DFT results

monoclinic Sb$_{2}$BiBrI$_{2}$ (1 0 0) surface (P2$_{1}$, No. 4), 8.7 Å thick film by DFT-r2SCAN => electron affinity 4.2 eV
hexagonal Sr$_{2}$Sc$_{2}$CAs$_{2}$ (P$\bar{6}$m2, No. 187), $\mathrm{V_{C}}^{0}$ center, 28-atom cell, μ$_{i}$ = μ$_{i}$(pure element) by DFT-PBEsol => formation energy -0.4 eV
cubic niobium tungsten carbide Nb$_{3}$WC$_{4}$ (Pm$\bar{3}$m, No. 221) by DFT (LDA) => formation energy -0.4 eV/atom
orthorhombic Sr$_{3}$CaHF$_{7}$ (Amm2, No. 38), $\mathrm{Ca_{i}}^{0}$ center, 24-atom supercell by DFT-PBEsol => largest shift of a host atom 0.310 Å
zircon-type ThSiO$_{4}$ by DFT (LDA) => formation energy -3.7 eV/atom; vs expt.: formation enthalpy = -2144 kJ/mol (powder, 298 K, oxide melt solution calorimetry)
AuInTe2 (R3m), (11-20) surface, 9.3 Å film by DFT-PBE => surface energy 0.1 J/m2
trigonal ordered Si$_{1.5}$Sn$_{0.5}$C (11$\bar{2}$0) surface (P3m1, No. 156), 7.0 Å thick film by DFT-PBE => work function 4.3 eV
trigonal PbSbAsO$_{6}$ (11$\bar{2}$0) surface (P312, No. 149), 10.4 Å thick film by DFT-r2SCAN => ionization energy 7.6 eV
MgCdS2 (P3m1), (11-20) surface, 8.2 Å film by PW91 => ionization energy 6.4 eV
cubic K$_{3}$TeH (Pm$\bar{3}$m, No. 221) by PET-MAD-S 1.6 (machine-learned potential) => volume 30 Å³/atom
zincblende SiC (1 1 0) surface, H-terminated 7.7 Å slab by HSE06@PBE => calculated band gap 3.0 eV; vs expt.: bulk SiC (3C, F-43m): band gap = 2.2 eV (bulk)
hexagonal ordered In$_{0.5}$Ga$_{0.5}$Te (P$\bar{6}$m2, No. 187), $\mathrm{Cd_{In}}$ center, 1/8 substitution by MACE-MPA-0+D3(BJ) (machine-learned potential) => substitution energy 0.3 eV
trigonal In$_{2}$BAs$_{3}$ (P3m1, No. 156), $\mathrm{In_{i}}^{0}$ center, biaxially strained by +3% in the (0001) plane (ordered-cell indices), supercell of 24 atoms by PBE+D3(BJ) => density of states within about 0.4 eV of the Fermi level 0.179 states/eV per atom
zincblende InN by revPBE (remark: doubtful) => shear modulus (Hill average) 45.27 GPa, Young's modulus (Hill average) 119.2 GPa, elastic constant C11 141.1 GPa, elastic constant C12 92.05 GPa, elastic constant C44 68.19 GPa, Poisson's ratio (Hill average) 0.317
BC$_{17}$, 2D sheet by RPBE => work function 5.3 eV
tetragonal cesium zinc bromide Cs$_{3}$ZnBr$_{5}$ (I4/mcm, No. 140), $\mathrm{Ga_{Zn}}$ center, 1/4 substitution by DFT-PBEsol => calculated widest gap near the Fermi level 2.048 eV, calculated gap between filled and empty levels 0.286 eV